Crystal, Symmetry, Case, observed, Functional, Remark, Result
Zr2NbN3, P-3m1, "(10-10) surface, 5.5 Å film", -, PBEsol, -, E_surf 2.64 J/m2
NbW2Mo2, Fmm2, -, -, PBEsol, -, mean atomic volume 15.8 A^3/atom
C16 Zr2Fe, -, -, volume 19.01 Å³/atom (diffraction), PBEsol, -, mean atomic volume 18.0 A^3/atom
HfGe2SiO8, "P2/m, #10", -, -, PBE0@PBE, -, calculated E_g 4.53 eV
Zr2NbCN2, "Imm2, #44", -, -, r2SCAN, -, electronic density of states near the Fermi level (within about 0.2 eV) 0.315 states/eV per atom
yttrium orthoniobate, "P2/c, #13", "(0 0 1) facet, film thickness 13.1 Å", bulk YNbO4 (C2/c): optical gap 4.3 eV (luminescence excitation spectrum), PBEsol, -, calculated E_g 3.37 eV
NaLuO2, "I41/amd, #141", "(0 0 1) facet, film thickness 10.1 Å", -, PW91, doubtful: it includes the strain energy of another functional's geometry, E_surf 0.75 J/m2
Ga5N2P2As, "R3m, #160", "neutral H interstitial defect, 40-atom simulation cell", -, PBE, -, electronic density of states near the Fermi level (within about 0.4 eV) 0.086 states/eV per atom
SnSiO4, P-421m, -, -, HSE06@PBE, -, calculated minimum direct band gap 3.586 eV
Ga2Al3P2As3, "Imm2, #44", "(1 0 0) facet, film thickness 8.0 Å", -, HSE06@PBE, -, E_vac − E_VBM 5.77 eV
Tl4Al4P4SbAs3, "P3m1, #156", -, -, PBEsol, -, formation energy from the elements -0.05 eV/atom
Fe3Ga, -, "slab model of the (110) surface, around 8 Å in thickness", -, PBEsol, -, calculated E_g 0.00 eV
body-centered cubic elemental lithium, -, "(1 1 0) facet, film thickness 7.3 Å", -, PBE, -, electronic density of states near the Fermi level (within about 0.2 eV) 0.524 states/eV per atom
Mo2S3Te, "Cm, #8", "ultrathin sheet, 1 ML", -, rev-vdW-DF2, -, hole effective mass (harmonic mean over directions) 2.947 m_0
W2Mo2S7Se, "P3m1, #156", "substitutional P impurity at the S site (site 4 of 7), doped with 4.76% phosphorus", -, LDA, doubtful, calculated largest energy gap near the Fermi level 0.225 eV
HfSiC2, "P3m1, #156", "substitutional P impurity at the C site (next to 1 Hf and 3 Si), doped with 8.33% phosphorus", -, LDA, -, calculated largest energy gap near the Fermi level 1.078 eV; calculated E_LUMO − E_HOMO 0.000 eV
AuInSe2, "R3m, #160", "ultrathin sheet, 1 ML", -, PBE+D3(BJ), -, mean nearest-neighbor separation 2.581 angstrom; thickness between the outermost atoms 3.672 angstrom; a-axis lattice constant 4.322 angstrom
Cs2SnGeCl6, P4/mmm, -, -, PBE+D3, -, electron band mass 0.21 m_0
palladium, "Fm-3m, #225", -, "longitudinal speed of sound 4540 m/s (fcc, 293 K), transverse speed of sound 1900 m/s (fcc), Debye temperature 275 K (fcc, calorimetric, approximate)", PBEsol, -, polycrystalline longitudinal sound velocity 4.744 km/s; transverse wave speed c_T in a polycrystalline solid 2.053 km/s; θ_D from elastic constants 282.8 K
galena (lead monosulfide), -, "(1 1 0) facet, film thickness 8.3 Å", PbS (Fm-3m): ionisation energy 5 eV (photoemission threshold), PBEsol, -, E_vac − E_VBM 4.61 eV
ZrCuSi2, "P4/nmm, #129", "(1 0 0) facet, film thickness 5.5 Å", -, PBEsol, -, WF 4.28 eV
InGaS2, "P-3m1, #164", "ultrathin sheet, 3-layer slab", -, r2SCAN+rVV10, -, calculated E_g 1.85 eV
In2AlAs3, "Imm2, #44", "(1 0 0) facet, film thickness 8.4 Å", -, PBE+D3(BJ), -, E_vac − E_VBM 5.04 eV
IrPtO4, P-421m, "(100) surface, 4.6 Å film", -, PBEsol, -, WF 6.60 eV
SnSiGe2, "Pmn21, #31", "(1 0 0) facet, 4.1-Å-thick slab passivated with hydrogen", -, r2SCAN, -, EA 2.92 eV
niobium(III) nitride, "I41md, #109", "(1 1 0) facet, film thickness 5.1 Å", -, PET-OMat-S (machine-learned potential), -, E_surf 2.54 J/m2
CsLaNF, "R3m, #160", "substitutional C impurity at the N site, 1/7 substitution", -, PBEsol+D3(BJ), -, total magnetization of the cell 0.999 μB; maximum atom-resolved spin moment 0.337 μB
AlPSe4, "C2, #5", "neutral antisite Se on the P sublattice, 36-atom simulation cell, with respect to the elemental phases", -, rev-vdW-DF2, -, formation energy 1.94 eV
Mo2SeS2Te, -, ultrathin sheet, -, PBE, -, ΔE_mix vs. isostructural 2D Mo2S3Te and 2D Mo2Se3Te -4.501 meV/atom
chalcopyrite cadmium tin diarsenide, "I-42d, #122", "(1 1 0) facet, film thickness 4.3 Å", CdSnAs2 (I-42d): electron affinity 4.9 eV, PBE, -, EA 4.15 eV
SnSi3C4, P-43m, "Ga substituting for Sn, 1 in 8", -, r2SCAN, doubtful, energy of substitution -0.22 eV
CoPdGe2, "P21, #4", "(1 0 0) facet, film thickness 14.3 Å", -, PBEsol, -, electronic density of states near the Fermi level (within about 0.2 eV) 0.490 states/eV per atom